Compound & Space group & System & Functional & Remark & Result & measured \\
\hline
laitakarite (Bi4Se3) & R-3m & Te substituting for Se (3-fold site), 1 in 12 & r²SCAN+D3(BJ) & - & unit cell dimension a 4.284 Å; c lattice constant 40.96 Å; average distance from the dopant site to its 3 nearest neighbors 3.051 Å; relative change in mean atomic volume 1.304 % & - \\
Zn$_2$InAl$_2$ & I4/mmm, tetragonal & (100)-oriented surface, d$_{slab}$ = 5.9 Å & LDA & - & E$_{vac}$ − E$_F$ 4.53 eV & - \\
RhCo$_5$Ir$_3$ & Imm2, orthorhombic & - & PBEsol & doubtful & calculated band gap 0.00 eV & - \\
zeta-Cu$_{10}$Sn$_3$ & P6$_3$/m, hexagonal & Bi replacing Sn, 1/6 substitution & r2SCAN & - & substitution energy 1.08 eV & - \\
Sc2SiSe & Cmcm & (001) surface, 7.4 Å film & HSE06 & doubtful: the average over energy may be far from the value at the Fermi level itself, and can even change the other way & mean density of states in a window of roughly ±0.2 eV centred on E$_F$ 0.573 states/eV per atom & - \\
BaGaAlTe4 & P4/nbm & (100) surface, 16.8 Å film & BEEF-vdW & - & surface energy per unit area 0.24 J/m2 & - \\
Ga$_3$Al$_2$As$_5$ & I$\bar{4}$m2, tetragonal & Ge replacing Ga (site 2 of 2), 1/9 substitution & PET-MAD-S 1.6 (machine-learned potential) & - & substitution energy 0.99 eV & - \\
IrSnS$_4$ & P2/m, monoclinic & - & HSE06+D3(BJ) & doubtful: it includes the strain energy of another functional's geometry & E$_{form}$ -0.55 eV/atom & - \\
KAgF3 & Pnma & - & PBEsol & - & mean density of states in a window of roughly ±0.4 eV centred on E$_F$ 0.284 states/eV per atom & - \\
Ruddlesden-Popper Sr$_2$TiO$_4$ & I4/mmm, tetragonal & - & AM05 & - & calculated width of the largest electronic gap close to E$_F$ 1.945 eV; calculated E$_{LUMO}$ − E$_{HOMO}$ 1.945 eV & band gap 3.33 eV (Ruddlesden-Popper n=1 layered perovskite, tetragonal, powder, UV-Vis diffuse reflectance) \\
TiVS$_3$ & P2$_1$/m, monoclinic & P replacing S (4-fold site), 1/18 substitution & HISS & doubtful: the cells may be in different spin or electronic states, so their differences needn't come from the stated change & mean density of states in a window of roughly ±0.4 eV centred on E$_F$ 0.351 states/eV per atom & - \\
Rb2CuVS4 & Fddd & Ti substituting for V, 1 in 4 & r2SCAN & - & total spin moment per cell 0.985 μB; largest on-site spin moment 0.152 μB & - \\